Simulation summary

* cubic Ba₂MnTeO₆ (space group Fm3̄m): SCAN (remark: not the ground state) largest on-site spin moment 4.513 μ_B [observed: ordered moment 4.34 μB (for Mn, 2.1 K, neutron powder diffraction)]
* VF4 (space group P21/c): rVV10 largest on-site spin moment 0.803 μ_B
* trigonal VSi₄C₅ (space group P3m1): N12-SX largest on-site spin moment 0.801 μ_B
* triclinic AgMnInTe₃ (space group P1), +3% biaxial strain in the (100) plane: WC largest on-site spin moment 4.204 μ_B
* Ba2FeSbO6 (space group Fm-3m): SCAN (remark: not the ground state) largest on-site spin moment 4.110 μ_B
* trigonal SrRuTeO₆ (space group P312), at 5 GPa: r2SCAN largest on-site spin moment 1.287 μ_B
* trigonal MnGa₂S₄ (space group P3̄m1): TASK (remark: not the ground state) largest on-site spin moment 4.506 μ_B
* rhombohedral Mg₂Mn₅STe₆ (space group R3m), on the lattice of Mg2Zn5STe6: HSE06 largest on-site spin moment 4.632 μ_B
* β-Co₂As₂O₇ (space group C2/m), at 15 GPa: PBEsol largest on-site spin moment 2.488 μ_B
* Sr2CoAuP2 (space group P-6m2): HSE06 (remark: doubtful) largest on-site spin moment 2.033 μ_B
* monoclinic CoC₂N₂SeS (space group Cm): r2SCAN+rVV10 largest on-site spin moment 2.456 μ_B
* rhombohedral CsErS₂ (space group R3̄m), +1.2% biaxial strain in the (0001) plane: PBEsol largest on-site spin moment 2.775 μ_B, strain energy 1.962 meV atom⁻¹, avg. in-plane stress (+ = tension) 0.936 GPa
* rhombohedral CrSbF₆ (space group R3̄): HSE06 (remark: doubtful: it relaxed to a cell whose proportions differ from the given one's by over 8%) largest on-site spin moment 2.598 μ_B
* cubic Rb₂VMnF₆ (space group Fm3̄m): PBEsol+U largest on-site spin moment 4.432 μ_B
* Rb2MnCl5Br (space group I4mm): PBEsol+SOC largest on-site spin moment 2.906 μ_B, magnitude of the largest atomic orbital magnetic moment 0.003 μ_B
* monoclinic Cu₂CoCrO₄ (space group C2/m): HSE06 largest on-site spin moment 2.827 μ_B
* hexagonal GdCuO₂ (space group P6₃/mmc), -3% biaxial strain in the (0001) plane: PBEsol largest on-site spin moment 6.832 μ_B, strain energy 16.89 meV atom⁻¹, avg. in-plane stress (+ = tension) -5.923 GPa
* trigonal BaCo₂F₆ (space group P3̄1m), +0.8% uniaxial strain along [11-20]: r2SCAN largest on-site spin moment 2.700 μ_B, strain energy 0.121 meV atom⁻¹, σ (uniaxial, tension positive) 0.310 GPa
* MoWOF8 (space group Cm): LDA largest on-site spin moment 1.196 μ_B
* orthorhombic CuSiO₃ (space group Pmma), -1.5% uniaxial strain along [010]: HSE06+D3(BJ) (remark: not the ground state) largest on-site spin moment 0.775 μ_B, strain energy 2.991 meV atom⁻¹, σ (uniaxial, tension positive) -5.719 GPa
* rhombohedral CoAl₄As₄Se (space group R3m): TASK largest on-site spin moment 2.497 μ_B
* monoclinic InGaAlVAs₄ (space group Pm): PBEsol+SOC largest on-site spin moment 1.874 μ_B, magnitude of the largest atomic orbital magnetic moment 0.037 μ_B
* cubic Mn₂CoAl (space group F4̄3m): N12 (remark: doubtful) largest on-site spin moment 2.122 μ_B
* monoclinic Sr₄ZnCuO₆ (space group C2/m): TASK largest on-site spin moment 0.555 μ_B
* monoclinic MoF₅ (space group C2/c): BEEF-vdW largest on-site spin moment 0.835 μ_B
* monoclinic BaMnSO (space group P2₁/m), on the lattice of BaCoSO: vdW-DF-C09 largest on-site spin moment 4.048 μ_B
* trigonal CrTiSi₃C₅ (space group P3m1): optB88-vdW largest on-site spin moment 1.995 μ_B
* triclinic Ba₂Sr₄Ni₂SO₇ (space group P1̄): GAM largest on-site spin moment 1.277 μ_B
* rhombohedral Na₃MnH₆ (space group R3̄), -1.2% biaxial strain in the (11-20) plane: HSE06 largest on-site spin moment 1.727 μ_B, strain energy 0.410 meV atom⁻¹, avg. in-plane stress (+ = tension) -0.831 GPa
* cubic Rb₂LiMoF₆ (space group Fm3̄m), on the lattice of K2LiMoF6: LDA (VWN) largest on-site spin moment 1.896 μ_B
* AcCuTeO6 (space group P312): r2SCANh largest on-site spin moment 1.014 μ_B
* orthorhombic PrPt₅ (space group Cmmm): PBEsol largest on-site spin moment 1.856 μ_B